DFT results

When HfTiN [#65] (ε_biax = -2% in the (010) plane) is calculated with PBE, the density of states within about 0.2 eV of the Fermi level is 0.469 states/eV per atom, the energy relative to the unstrained cell is 15.49 meV/atom and the mean in-plane stress, positive in tension is -8.968 GPa.

When a nanosheet of BiSb3Se3Te3 (biaxially strained in plane by +1.2%) is calculated with PBEsol, the mean electron mass is 0.10 electron masses.

When AlGaO3 [#62] (fixed ScGaO3 cell) is calculated with r2SCAN+rVV10, the mean electron mass is 0.26 electron masses.

We ran PBE on KLaZr2O6 [P4/mmm] (at 10 GPa) and found that its volume is 14 Å³ per atom.

We ran PBE+D3(BJ) on ZrHfS4 [P-6m2] (on the lattice of ZrMoS4) and found that its mean distance to the nearest neighbour is 2.514 Å and its mean distance from the Hf site to its 6 nearest neighbours is 2.510 Å.

When Ba3Co2O5 [#71] is calculated with PBE+U, the largest spin moment on one atom is 2.540 μB.

We ran HSEsol on MgMn2Te3 [#164] (fixed CdMn2Te3 cell) and found that its calculated smallest direct gap is 2.143 eV and its largest spin moment on one atom is 4.477 μB.

We ran optB88-vdW on KCl (8 GPa) and found that its calculated smallest direct gap is 6.212 eV. Measurements on KCl (Fm-3m) at ambient pressure find a band gap of 8.7 eV.

When 3C-SiC [#216] (7.5 GPa) is calculated with GW (G₀W₀@PBE), the calculated smallest direct gap is 5.650 eV. As measured, SiC (cubic, F-43m) at ambient pressure has a smallest direct gap of 6.0 eV (300 K).

When Ni is calculated with PBE, the lattice constant a is 3.520 Å, the density is 8.942 g/cm³ and the mean distance to the nearest neighbour is 2.489 Å. In experiments on Ni (Fm-3m), a = 3.52 Å and the density is 8.9 g/cm³ (cubic, 293 K).

When AgCuBr2 [#115] (fixed AgCuCl2 cell) is calculated with PBE+D3(BJ) (remark: without LO-TO splitting), the top optical phonon is 207 cm⁻¹.

We ran SevenNet-l3i5 (machine-learned potential) on La2PbSnO6 [#148] (remark: without LO-TO splitting) and found that its top optical phonon is 565 cm⁻¹.

When alpha-quartz SiO2 [P3221] (at 8 GPa) is calculated with optB88-vdW, the calculated band gap is 6.4 eV. When SiO2 (quartz, P3121) at ambient pressure is measured, the band gap is 9.0 eV (approximate).

When BaSrHfTiO6 [P4/nmm] (-2.25% biaxial strain in the (001) plane) is calculated with HSE06, the calculated smallest direct gap is 3.355 eV.

When CsCl-type MnAu (ε_biax = -1.5% in the (111) plane) is calculated with AM05, the density of states within about 0.4 eV of the Fermi level is 0.586 states/eV per atom.

When a nanosheet of PbI2 is calculated with TPSS (remark: without LO-TO splitting), the top optical phonon is 118 cm⁻¹.